DFT results

Li3 Nb1 Se1 Te3 [R3m] / DD-RSH-CAM / computed lowest direct band-gap energy E_dir: 3.381 eV
C₄H₈N₂O₂Se [P-1], uniaxially strained by +3% along [010], zero transverse strain / DSH / computed lowest direct band-gap energy E_dir: 5.261 eV
Ag1 Se2 Y1 [C2/m], (100) in-plane biaxial strain of -1.5% / DFT-HSE06 / computed lowest direct band-gap energy E_dir: 2.521 eV
zinc-blende magnesium selenide [F-43m], (001) in-plane biaxial strain of -1.5% / DSH / computed lowest direct band-gap energy E_dir: 4.509 eV / median of the energy distribution of optical transitions: 8.182 eV [experimental value: unstrained MgSe (zinc blende, F-43m): band gap 4.05 eV (300 K)]
Se2 Sr2 Te1 [I4/mmm] / DFT-HSE06 / computed lowest direct band-gap energy E_dir: 2.120 eV / orientationally averaged effective hole mass (harmonic average): 0.575 m_e
Cs6 O1 Se2 [P-3m1], under 1.5 GPa / mBEEF / computed lowest direct band-gap energy E_dir: 2.719 eV
Cd1 La2 O2 P2 Zn1 [P-4m2] / DFT-HSE06 / computed lowest direct band-gap energy E_dir: 1.839 eV / orientationally averaged effective hole mass (harmonic average): 0.418 m_e
Hf1 Mo4 O16 Zr1 [C2], under 5 GPa / DFT-PBEsol / computed lowest direct band-gap energy E_dir: 2.997 eV
Bi1 Hf1 La1 O6 [P312] / DFT-r2SCAN / computed lowest direct band-gap energy E_dir: 2.535 eV
silicon(IV) iodide [I-43m] / M06-2X / computed lowest direct band-gap energy E_dir: 5.678 eV / median of the energy distribution of optical transitions: 10.93 eV
C₆H₈N₂O₂ [P2₁/c] / r²SCAN+D4 / computed lowest direct band-gap energy E_dir: 2.512 eV
Mo2 S2 Se1 Te1, atomically thin sheet, +0.8% in-plane biaxial strain / HSE12s / computed lowest direct band-gap energy E_dir: 1.690 eV / orientationally averaged effective hole mass (harmonic average): 0.525 m_e
C₇H₁₀Se₅ [P1] / DFT (LDA) / computed lowest direct band-gap energy E_dir: 1.469 eV
Ag1 F6 K1 Pt1 [P312] / vdW-DF / computed lowest direct band-gap energy E_dir: 2.141 eV
Ag2 Ba2 Bi2 S3 Se3 [Pm] / TASK / computed lowest direct band-gap energy E_dir: 1.773 eV
Cd1 Mg1 Se4 Ti1 [I-4] / DFT-HSE06 / computed lowest direct band-gap energy E_dir: 2.579 eV
Hf4 Ni2 Pd1 Pt1 Si4 [Pm] / TASK / computed lowest direct band-gap energy E_dir: 0.937 eV
Hg2Mg3Se3Te2 [Cm] / DFT-HSE06 / computed lowest direct band-gap energy E_dir: 1.448 eV
cubic lead hafnium oxide [Pm-3m] / DFT-HSE06 / computed lowest direct band-gap energy E_dir: 3.548 eV / orientationally averaged effective hole mass (harmonic average): 0.468 m_e [experimental value: PbHfO3 (perovskite, Pbam): band gap 3.4 eV (optical measurement)]
S1 Sn1 Sr3 [Pm-3m] / HSE12s / computed lowest direct band-gap energy E_dir: 0.326 eV
Al6 As1 N2 P3 [P3m1], under biaxial strain of +2% in the (0001) plane, other dimensions fixed / Hartree-Fock / computed lowest direct band-gap energy E_dir: 6.007 eV
Cd2 Ga1 Li1 S4 [I-42m] / WC / computed lowest direct band-gap energy E_dir: 1.855 eV
C50H60N4S2 [P-1], at 4 GPa / PBEsol+D3(BJ) / computed lowest direct band-gap energy E_dir: 0.717 eV
C₁₈H₁₂N₆NiS₄ [P-1], under 1 GPa / r²SCAN+D3(BJ) / computed lowest direct band-gap energy E_dir: 1.244 eV
Pb4 Se3 Te2 Zn1 [R-3m] / DFT-HSE06 / computed lowest direct band-gap energy E_dir: 0.865 eV / orientationally averaged effective hole mass (harmonic average): 0.159 m_e
Cu1 F2 Li1 Pb2 S2 [P-4m2], (001) in-plane biaxial strain of -2.4% / DFT (LDA) / computed lowest direct band-gap energy E_dir: 1.337 eV
N3 Nb1 Sr3 [Cmcm], lattice parameters set to Ca₃NbN₃ values / SCAN0 / computed lowest direct band-gap energy E_dir: 2.901 eV
InAl5P2As4 [Cm] / r²SCAN-L / computed lowest direct band-gap energy E_dir: 1.805 eV
Ba3 F1 Ga1 O4 [I4/mcm] / DFT-HSE06 / computed lowest direct band-gap energy E_dir: 5.798 eV
Bi1 Ge2 S5 Sc1 [R3m] / HSE03 / computed lowest direct band-gap energy E_dir: 0.531 eV
Ag1 Cr1 K1 O4 [I-4] / DFT-r2SCAN (remark: doubtful: it relaxed to a cell whose proportions differ from the given one's by over 8%) / computed lowest direct band-gap energy E_dir: 1.759 eV
Ca3 O12 Sr1 Ti4 [Amm2] / DFT-HSE06 / computed lowest direct band-gap energy E_dir: 3.634 eV